{"formula": "intermetallic Ni3CuAl6", "sg": "P3m1", "xc": "GGA-PBEsol", "density of states within about 0.2 eV of the Fermi level [states/eV per atom]": 0.236}
{"formula": "KNbSe2", "sg": "P63/mmc", "xc": "r2SCAN meta-GGA", "elastic constant C33 [GPa]": 133.4, "elastic constant C44 [GPa]": 39.30, "Poisson's ratio (Hill average)": 0.235, "longitudinal speed of sound in a polycrystal [km/s]": 4.742, "transverse speed of sound in a polycrystal [km/s]": 2.791, "elastic Debye temperature [K]": 324.1}
{"formula": "lanthanum sulfide (La3S4)", "sg": "R-3m", "xc": "r²SCAN+rVV10", "density of states within about 0.2 eV of the Fermi level [states/eV per atom]": 0.313, "shear modulus (Hill average) [GPa]": 13.48, "Young's modulus (Hill average) [GPa]": 35.91, "elastic constant C11 [GPa]": 91.34, "elastic constant C12 [GPa]": 31.42, "elastic constant C13 [GPa]": 19.22}
{"formula": "In2Ga3Al2P7", "sg": "R3m", "case": "+0.75% uniaxial strain along [1-100]", "xc": "GGA-PBEsol", "hole mass (harmonic mean over directions) [m_e]": 0.279, "energy relative to the unstrained cell [meV/atom]": 0.413, "uniaxial stress, positive in tension [GPa]": 0.858}
{"formula": "Ge3Si2C", "sg": "Cm", "xc": "r2SCAN meta-GGA", "shortest distance from C to its first shell of neighbours [Å]": 2.017, "longest distance from C to its first shell of neighbours [Å]": 2.057}
{"formula": "Si4H8N2S2", "sg": "C2/c", "xc": "r²SCAN+rVV10+SOC", "volume [Å³ per atom]": 13.8}
{"formula": "intermetallic W2RuCo3", "sg": "R-3m", "xc": "GGA-PBEsol", "volume [Å³ per atom]": 12.4}
{"formula": "KBa2O6I", "sg": "Fm-3m", "xc": "WC", "shear modulus (Hill average) [GPa]": 33.44, "Young's modulus (Hill average) [GPa]": 88.12, "elastic constant C11 [GPa]": 176.3, "elastic constant C12 [GPa]": 32.52, "elastic constant C44 [GPa]": 18.89}
{"formula": "δ-Ni3Ta", "xc": "GGA-PBEsol", "volume [Å³ per atom]": 11.9, "expt.": "volume 12.34 Å³/atom (diffraction)"}
{"formula": "barium platinum mercury nitride (Ba2PtHgN)", "sg": "P4/mmm", "xc": "GGA-PBEsol", "calculated band gap [eV]": 0.00}
{"formula": "iron titanium silicide (FeTi2Si2)", "sg": "C2/m", "xc": "r2SCAN meta-GGA", "reflectance at 589 nm [%]": 53.08, "refractive index at 589 nm": 3.267, "refractive index at 193 nm": 2.025, "extinction coefficient at 193 nm": 2.035}
{"formula": "ordered Cd0.25Mg0.75S0.75Se0.25", "sg": "Pmm2", "xc": "revPBE0", "calculated band gap [eV]": 4.23}
{"formula": "lutetium indium gallium nitride (LuIn2Ga2N5)", "sg": "Immm", "xc": "r2SCAN meta-GGA", "mean electron mass [electron masses]": 0.13}
{"formula": "vanadium aluminum nitride (V3AlN)", "sg": "Cmcm", "xc": "r²SCAN+rVV10", "density of states within about 0.2 eV of the Fermi level [states/eV per atom]": 0.818}
{"formula": "intermetallic CoLi7", "sg": "Fm-3m", "xc": "HSE12", "remark": "not the ground state", "calculated band gap [eV]": 0.00}
{"formula": "vanadium tin platinum telluride (VSn2PtTe8)", "sg": "P-3m1", "xc": "SevenNet-0 (machine-learned potential)", "remark": "doubtful: it includes the strain energy of another functional's geometry", "energy of formation [eV per atom]": -0.27}
{"formula": "Bi7O5F11", "sg": "C2", "xc": "HSE06 hybrid DFT", "calculated smallest direct gap [eV]": 5.250, "expt.": "band gap 4.05 eV (UV-vis diffuse reflectance)"}
{"formula": "VCoFe6Pt2Ni6", "sg": "Cm", "xc": "PET-OMat-S (machine-learned potential)", "remark": "without LO-TO splitting", "top optical phonon [cm⁻¹]": 271}
{"formula": "Nb2CSb MAX phase", "xc": "r2SCAN meta-GGA", "volume [Å³ per atom]": 16.0}
{"formula": "B2 NbRu", "sg": "Pm-3m", "xc": "r2SCAN meta-GGA", "density [g/cm³]": 10.21, "mean distance to the nearest neighbour [Å]": 2.737, "lattice constant a [Å]": 3.160, "mean distance from the Nb site to its 8 nearest neighbours [Å]": 2.737, "expt.": "a = 3.176 Å (β austenite, B2, high-temperature phase)"}
{"formula": "intermetallic Cu5Li4", "sg": "I4/mmm", "xc": "GAM", "volume [Å³ per atom]": 13.9}
{"formula": "intermetallic Mn6NiBi2", "sg": "P-62m", "case": "(10-10) in-plane biaxial strain of -3%", "xc": "GGA-PBEsol", "net moment [μB per atom]": 0.03}
{"formula": "Cu3Ca3As2Sb", "sg": "P-62m", "xc": "GGA-PBEsol", "volume [Å³ per atom]": 19.2}
{"formula": "C4HClN2S2", "sg": "P21/c", "xc": "PET-OMat-S+D3(BJ) (machine-learned potential)", "lowest optical phonon at the zone centre (negative if imaginary) [cm⁻¹]": 31.21}